GeHfO8Sn2 in P2/m, no. 10 by DFT (PBEsol) → average electron effective mass 0.25 m_e
ottemannite (Sn2S3) in Pnma, +0.5% uniaxial strain along [010] by hybrid DFT (HSE06) → V/N 25 Å^3/atom; vs experiment: unstrained Sn2S3 (Pnma): volume = 23.28 Å³/atom (diffraction)
Ag2Al4CuPt in P3m1, no. 156 by DFT (PBEsol) → N(E) within ~0.2 eV of EF 0.184 states/eV per atom
Au2Br5I3Tl2 in P1, no. 1 by rVV10 (remark: doubtful) → harmonic mean of the directional hole effective masses 1.233 m_e
Mg2Zn5Se2Te5 in R3m by DFT (PBEsol) → average electron effective mass 0.12 m_e
AuO2Rh in R-3m, no. 166 by PET-OMAD-S (machine-learned potential) → elastic stiffness c44 39.61 GPa, Hill-averaged Poisson ratio 0.386, longitudinal wave speed cL in a polycrystal 4.677 km/s, transverse sound velocity vt of the polycrystalline aggregate 2.016 km/s, θD^el 292.9 K
wurtzite MgSe by DD-PBE0 → theoretical lowest direct bandgap 4.075 eV; vs experiment: MgSe (zinc blende, F-43m): band gap = 4.05 eV (300 K)
BaO in P63/mmc, no. 194 by vdW-DF3-opt1 → energy per atom referenced to the P63mc structure -53.30 meV per atom
BiOSe in I4/mmm, no. 139 by DFT (PBEsol) (remark: doubtful: the gap is so narrow that the bands may be inverted) → average electron effective mass 0.25 m_e
C2MoSi in R3m, no. 160 by DFT (r2SCAN) → V/N 12 Å^3/atom
CaO4Ru in I41/a, no. 88, under biaxial strain of -0.5% in the (001) plane by DFT (PBEsol) → max. atomic spin moment ms 0.797 μ_B, E_strain 0.341 meV per atom, mean in-plane stress σ∥ (positive = tensile) -0.867 GPa
CuH6IrK2 in P-3m1, no. 164 by vdW-DF-cx → formation energy per atom -0.3 eV/atom